Computed values

Crystal	Space group	Case	Theory	Remark	Result	experiment
inverse spinel magnesium gallium oxide	Imma, No. 74	T = 600 K	r²SCAN	-	lattice thermal conductivity (a) 14 W/(m K); lattice thermal conductivity (b) 13 W/(m K); lattice thermal conductivity (c) 12 W/(m K)	-
NbO2I	Pnma	at 300 K	r²SCAN+rVV10	-	lattice thermal conductivity 8.0 W/(m K); isotopically pure lattice thermal conductivity 8.1 W/(m K); lattice thermal conductivity in 100 nm grains 5.8 W/(m K); lattice thermal diffusivity 4.6 mm²/s; isochoric heat capacity 1.74 MJ/(m³ K); heat capacity weighted anharmonic linewidth percent of frequency 1.6	-
M'-ytterbium orthotantalate	-	T = 300 K	r²SCAN	-	lattice thermal conductivity (a) 7.1 W/(m K); lattice thermal conductivity (b) 4.2 W/(m K); lattice thermal conductivity (c) 7.2 W/(m K)	-
MnTiVSe4	Cm	at 300 K	r²SCAN	-	lattice thermal conductivity 3.0 W/(m K); isotopically pure lattice thermal conductivity 3.0 W/(m K); lattice thermal conductivity in 100 nm grains 2.2 W/(m K); lattice thermal diffusivity 1.6 mm²/s; isochoric heat capacity 1.92 MJ/(m³ K); heat capacity weighted anharmonic linewidth percent of frequency 1.7	-
BaGe4O9	P321	at 300 K	r²SCAN	-	lattice thermal conductivity (a) 2.2 W/(m K); lattice thermal conductivity (b) 2.2 W/(m K); lattice thermal conductivity (c) 6.0 W/(m K)	-
RhBr3	C2/m	at 600 K	r²SCAN+rVV10	-	lattice thermal conductivity (a) 3.5 W/(m K); lattice thermal conductivity (b) 3.5 W/(m K); lattice thermal conductivity (c) 0.86 W/(m K)	-
Sr3Mg2Cu2P4	P-3m1, No. 164	T = 300 K	r²SCAN	-	lattice thermal conductivity (a) 4.7 W/(m K); lattice thermal conductivity (b) 4.7 W/(m K); lattice thermal conductivity (c) 3.2 W/(m K)	-
CaCrB3O7	Cmme	at 300 K	r²SCAN+U	-	lattice thermal conductivity (a) 9.1 W/(m K); lattice thermal conductivity (b) 9.6 W/(m K); lattice thermal conductivity (c) 12 W/(m K)	-
SrNi2Fe(PO4)3	Imma, No. 74	T = 600 K	r²SCAN+U	-	lattice thermal conductivity (a) 2.4 W/(m K); lattice thermal conductivity (b) 2.6 W/(m K); lattice thermal conductivity (c) 3.2 W/(m K)	-
Ta5B6	Cmmm, No. 65	T = 300 K	r²SCAN	metallic, and in good metals electrons carry most of the heat; the lattice part leaves out scattering by electrons, so may be too high	lattice thermal conductivity (a) 91 W/(m K); lattice thermal conductivity (b) 47 W/(m K); lattice thermal conductivity (c) 71 W/(m K)	-
powellite (calcium molybdenum oxide)	-	T = 300 K	r²SCAN	-	lattice thermal conductivity (a) 3.6 W/(m K); lattice thermal conductivity (b) 3.6 W/(m K); lattice thermal conductivity (c) 3.3 W/(m K)	thermal conductivity 3.95 W/(m K) (in the basal plane, 295 K, quoted from Flournoy and Brixner 1965), thermal conductivity 3.8 W/(m K) (tetragonal, along c, 300 K)
Cu3VTe2S2	Cmm2, No. 35	T = 300 K	r²SCAN	-	lattice thermal conductivity (a) 8.5 W/(m K); lattice thermal conductivity (b) 8.0 W/(m K); lattice thermal conductivity (c) 7.5 W/(m K)	-
Bi2CuIrO8	Cmmm, No. 65	T = 300 K	r²SCAN	metallic, and in good metals electrons carry most of the heat; the lattice part leaves out scattering by electrons, so may be too high	lattice thermal conductivity 6.7 W/(m K); isotopically pure lattice thermal conductivity 6.7 W/(m K); lattice thermal conductivity in 100 nm grains 4.8 W/(m K); lattice thermal diffusivity 2.5 mm²/s; isochoric heat capacity 2.70 MJ/(m³ K); heat capacity weighted anharmonic linewidth percent of frequency 2.7	-
CoP2 (cobalt diphosphide)	P21/c, No. 14	T = 600 K	r²SCAN	-	lattice thermal conductivity 25 W/(m K); isotopically pure lattice thermal conductivity 25 W/(m K); lattice thermal conductivity in 100 nm grains 17 W/(m K); lattice thermal diffusivity 8.4 mm²/s; isochoric heat capacity 3.03 MJ/(m³ K); heat capacity weighted anharmonic linewidth percent of frequency 0.42	-
BaNd2PtO5	P4/mbm	at 300 K	r²SCAN	-	lattice thermal conductivity (a) 2.8 W/(m K); lattice thermal conductivity (b) 2.8 W/(m K); lattice thermal conductivity (c) 3.3 W/(m K)	-
Zn2Sn2SbAs3	C2	at 600 K	r²SCAN+rVV10	-	lattice thermal conductivity (a) 6.0 W/(m K); lattice thermal conductivity (b) 5.6 W/(m K); lattice thermal conductivity (c) 6.0 W/(m K)	-